| crystal | symmetry | case | measured | method | remark | result |
|---|---|---|---|---|---|---|
| SnTe | R-3m | on the lattice of PtTe | - | r²SCAN+rVV10 | - | electronic density of states near the Fermi level (within about 0.2 eV) 0.188 states/eV per atom; mean Fermi speed 7.950 10⁵ m/s |
| MgNbPd6 | P4/mmm | - | - | HSE | - | V/N 15.2 Å3/atom |
| TiNb2C2 (titanium niobium carbide) | #71 | - | - | GGA-PBEsol | - | V/N 12.6 Å3/atom |
| NbP2 (niobium phosphide) | #12 | -0.5% biaxial strain in the (001) plane | - | PET-OMat-S (machine-learned potential) | without LO-TO splitting | highest-frequency Γ mode without LO–TO splitting 390 cm-1 |
| BaLiP | P63/mmc | - | - | r²SCAN | - | ω_max(Γ) of the simulation cell 355.6 cm-1 |
| Fe3Ga intermetallic | #71 | +2% uniaxial strain along [010] | unstrained Fe3Ga (Fm-3m): ordered moment = 1.7 μB (for Fe) | LDA (VWN) | - | electronic density of states near the Fermi level (within about 0.2 eV) 0.804 states/eV per atom; mean Fermi speed 2.909 10⁵ m/s; spin polarization ratio near the Fermi energy -26.13 %; largest local magnetic moment (spin contribution) 2.281 μB |
| Na2LiRhH6 (sodium lithium rhodium hydride) | #164 | +1.6% biaxial strain in the (0001) plane, other dimensions held | - | TPSS | - | calculated band-gap energy 3.35 eV |
| Zn2ZrO4 (zinc zirconium oxide) | #55 | - | - | HSE | - | calculated band-gap energy 4.42 eV |
| Ag7Sn intermetallic | #225 | +1% biaxial strain in the (111) plane | - | r²SCAN | - | lowest q = 0 optical phonon frequency ν_opt (minus sign if imaginary) 59.00 cm-1 |
| Ru2RhPt intermetallic | #10 | - | - | MS-PBEl | doubtful: it includes the strain energy of another functional's geometry | formation enthalpy 0.04 eV atom⁻¹ |
| LuBa2O3Cl | #129 | - | - | WC | - | directionally averaged hole effective mass (harmonic mean) 1.396 m₀ |
| SrGaN | P4/nmm | -3% uniaxial strain along [100], other dimensions held | - | r²SCAN | - | electronic density of states near the Fermi level (within about 0.2 eV) 0.168 states/eV per atom; strain-induced change in total energy 5.790 meV per atom; uniaxial stress σ (positive in tension) -3.430 GPa |
| NbAlSrBaO6 | #216 | - | - | r²SCAN | - | V/N 12.3 Å3/atom |
| AlH3 (aluminum hydride) | #71 | - | AlH3 (Pnnm): volume = 9.52 Å³/atom (293 K, diffraction) | r²SCAN+D3(BJ) | - | V/N 8.7 Å3/atom |
| LaAlO3 | Imma | - | LaAlO3 (Pm-3m): volume = 11.08 Å³/atom (diffraction) | HSE | - | V/N 10.8 Å3/atom |
| RhCuAl2 intermetallic | #225 | - | - | vdW-DF3-opt2 | - | formation enthalpy -0.62 eV atom⁻¹ |
| MgCdO2 (magnesium cadmium oxide) | #160 | - | - | HSE | - | calculated band-gap energy 2.18 eV |
| Ge3SiO8 | Cmmm | - | - | DD-RSH-CAM | - | calculated band-gap energy 6.28 eV |
| Zr2O | P-3m1 | - | - | HISS | - | electronic density of states near the Fermi level (within about 0.2 eV) 0.215 states/eV per atom; mean Fermi speed 7.428 10⁵ m/s |
| Sc2InN3 (scandium indium nitride) | #139 | at 20 GPa | - | PET-OMat-S+D3(BJ) (machine-learned potential) | - | V/N 10.8 Å3/atom |
| Hf4AuSnN2 (hafnium gold tin nitride) | #187 | - | - | r²SCAN | - | electronic density of states near the Fermi level (within about 0.2 eV) 0.349 states/eV per atom |
| CaSrRbO6I | #146 | - | - | GGA-PBEsol | doubtful | directionally averaged hole effective mass (harmonic mean) 3.321 m₀ |
| MgLa2TiO6 (magnesium lanthanum titanium oxide) | #12 | +2.4% uniaxial strain along [001] | - | r²SCAN+D3(BJ) | - | calculated minimum vertical band gap 3.705 eV |
| In2AlGaTe4 | P1 | - | - | GGA-PBEsol | - | formation enthalpy -0.28 eV atom⁻¹ |